MgMnIrPt (F-43m); DFT-r2SCAN (remark: not the ground state); formation energy -0.56 eV/atom
N (elemental nitrogen) (C2221, no. 20); DFT (LDA); calculated band gap 6.67 eV; vs measured: N2 (Pa-3): optical gap = 8.5 eV (film, 6 K, VUV absorption)
ScPdLiAl (I-4m2, no. 119); DFT-PBEsol; density of states within about 0.2 eV of the Fermi level 0.815 states/eV per atom; mean Fermi velocity 3.016 10⁵ m/s; shear modulus (Hill average) 48.70 GPa; Young's modulus (Hill average) 125.3 GPa; elastic constant C11 141.6 GPa; elastic constant C12 75.72 GPa
InIrF6 (R-3, no. 148); DFT-r2SCAN (remark: doubtful); hole mass (harmonic mean over directions) 7.917 m_e
InAlBSb3 (Cc, no. 9); DFT-r2SCAN (remark: doubtful: it includes the strain energy of another functional's geometry); energy relative to the Cm order with 71% unlike pairs 1.112 meV/atom
Mg2SiGeO6 (P1, no. 1), -0.75% strain applied along the [001] axis; DFT-r2SCAN (remark: doubtful); hole mass (harmonic mean over directions) 1.676 m_e
Na2SnCl4 (Cmmm, no. 65), keeping the Na2SnBr4 lattice; DFT-r2SCAN; hole mass (harmonic mean over directions) 2.557 m_e
HgSe (mercury(II) selenide) (P42/mnm, no. 136); PBEsol+D3(BJ); volume 29.7 Å³/atom; vs measured: HgSe (F-43m): volume = 28.07 Å³/atom (diffraction)
Ge2H6Cl5SeTa (Cmc21); r²SCAN+D3(BJ) (remark: doubtful); mean electron effective mass 4.71 m_e
CaNa2Se2 (P-3m1, no. 164); DFT-PBEsol; mean electron effective mass 0.21 m_e
WSb2 (Pa-3, no. 205); PET-OMAD-S (machine-learned potential); volume 24.4 Å³/atom
BaBiSe2F (P4/nmm, no. 129), +0.5% strain applied along the [110] axis; DFT-HSE06; lattice constant a 4.267 Å; lattice constant c 14.95 Å; density 6.384 g/cm³; mean distance to the nearest neighbour 2.705 Å; shortest distance from F to its first shell of neighbours 2.646 Å; longest distance from F to its first shell of neighbours 2.646 Å
Ta3Si5Ge (C2); DFT-r2SCAN; mean distance from the Ta site to its 10 nearest neighbours 2.713 Å
Li2NbVTe4 (P-6m2, no. 187); r²SCAN0 (remark: doubtful: differences from other cells or methods may come from unequal k-meshes, smearings or other settings); calculated band gap 1.35 eV
Sr2Ti2As2OF2 (I4/mmm, no. 139), keeping the Sr2Ti2Sb2OF2 lattice; DFT-r2SCAN; density of states within about 0.2 eV of the Fermi level 0.394 states/eV per atom
NaBiW2O8 (sodium bismuth double tungstate) (C2/m, no. 12); DFT-HSE06; formation energy -1.99 eV/atom
UNi2P2 (I4/mmm, no. 139), +1.5% strain applied along the [110] axis; DFT-PBEsol; lattice constant a 3.738 Å; lattice constant c 9.750 Å; density 10.18 g/cm³; mean distance to the nearest neighbour 2.378 Å; shortest distance from P to its first shell of neighbours 2.254 Å; longest distance from P to its first shell of neighbours 2.354 Å
Cd5Cu (Cmmm, no. 65); DFT-PBEsol; volume 19.0 Å³/atom
MnFe4Ni3 (C2); PET-OMat-S (machine-learned potential); bulk modulus 58 GPa
C2H7N3S2 (P-1); rVV10; volume 9.8 Å³/atom
InCrO2 (C2/m, no. 12); DFT-PBEsol; formation energy -1.58 eV/atom
I2Br (C2, no. 5); r²SCAN+D3(BJ); mean electron effective mass 0.79 m_e
CrVTiN3 (P3m1, no. 156); RPA@PBEsol (remark: not the ground state; doubtful: it includes the strain energy of another functional's geometry); formation energy -1.06 eV/atom
LiTiRhPb (F-43m); revTPSS; calculated smallest direct gap 1.429 eV